| Formula | Symmetry | Case | Functional | Remark | Result | measured |
|---|---|---|---|---|---|---|
| tin monoxide | #29 | under an applied pressure of 4 GPa | HISS | doubtful: the cell's symmetry or starting geometry may have kept it from a lower structure | theoretical band gap 2.22 eV | SnO (P4/nmm) at ambient pressure: band gap 0.7 eV |
| MgHf3N4 | Pm-3m | - | SCAN | - | DOS within ~0.2 eV of E_F 0.140 states/eV per atom | - |
| CaMg2Cu4 | #139 | - | DFT-PBEsol | - | volume per atom 16.5 Å³/atom | - |
| Zr4AsC2S | #187 | - | mBEEF | - | theoretical band gap 0.00 eV | - |